Compound; Space group; System; observed; Functional; Remark; Result
As5Ga4In; R3m, #160; -; -; PBE; -; lowest Γ-point phonon frequency excluding acoustic modes (imaginary reported as negative) 36.53 1/cm
AlGaN2; P3m1, #156; under biaxial strain of -1.5% in the (0001) plane; Al0.5Ga0.5N (alloy, P63mc): electronic permittivity = 4.4 (film, in the basal plane, infrared ellipsometry); PBEsol; -; "lowest Γ-point phonon frequency excluding acoustic modes (imaginary reported as negative) 82.75 1/cm; average ε∞ 5.124; static refractive index n(0) averaged over directions 2.264; optical birefringence (extraordinary minus ordinary) 0.055"
Cu2O4Pd; I41/a, #88; -; -; PET-MAD-S 1.6 (machine-learned potential); -; lowest Γ-point phonon frequency excluding acoustic modes (imaginary reported as negative) 122.6 1/cm
ZrCo4Al8; I4/mmm; -; -; SevenNet-0 (machine-learned potential); -; lowest Γ-point phonon frequency excluding acoustic modes (imaginary reported as negative) 87.63 1/cm
AuIn2Sn2; I4/mmm, #139; -; -; optB88-vdW; -; lowest Γ-point phonon frequency excluding acoustic modes (imaginary reported as negative) 30.48 1/cm
STeW; P-3m1, #164; under biaxial strain of -0.75% in the (0001) plane; -; PBE+D3(BJ); -; lowest Γ-point phonon frequency excluding acoustic modes (imaginary reported as negative) 28.21 1/cm
wurtzite SZn; P63mc, #186; -; -; SevenNet-0 (machine-learned potential); -; lowest Γ-point phonon frequency excluding acoustic modes (imaginary reported as negative) 79.35 1/cm
GePtRuSi; P21, #4; -; -; PET-OMat-S (machine-learned potential); -; lowest Γ-point phonon frequency excluding acoustic modes (imaginary reported as negative) 57.28 1/cm
S8SnWZr2; P3m1, #156; -; -; GFN1-xTB (tight binding); doubtful: it relaxed to a cell whose proportions differ from the given one's by over 8%; lowest Γ-point phonon frequency excluding acoustic modes (imaginary reported as negative) 14.87 1/cm
MgO3Si; C2/m, #12; under biaxial strain of -1.5% in the (100) plane; -; MACE-MPA-0 (machine-learned potential); -; lowest Γ-point phonon frequency excluding acoustic modes (imaginary reported as negative) 131.3 1/cm
CaNb2O6Pb; P4/mmm, #123; -; -; MACE-MPA-0 (machine-learned potential); -; lowest Γ-point phonon frequency excluding acoustic modes (imaginary reported as negative) -110.3 1/cm
Ag3Bi2SbO6; P-3m1; -; -; SevenNet-l3i5 (machine-learned potential); -; lowest Γ-point phonon frequency excluding acoustic modes (imaginary reported as negative) -195.8 1/cm
Zn3Te2S; Cmc21; -; -; MACE-MPA-0+D3(BJ) (machine-learned potential); -; lowest Γ-point phonon frequency excluding acoustic modes (imaginary reported as negative) 45.07 1/cm
Cd2Hg2O3S; P4/mmm, #123; -; -; PBE; -; lowest Γ-point phonon frequency excluding acoustic modes (imaginary reported as negative) -37.14 1/cm
CdCuO2; P-4m2, #115; -; -; PBEsol; -; lowest Γ-point phonon frequency excluding acoustic modes (imaginary reported as negative) 137.1 1/cm
Pd2Au; Immm; +4.5% shear strain between [100] and [010]; -; PBE; -; lowest Γ-point phonon frequency excluding acoustic modes (imaginary reported as negative) 92.77 1/cm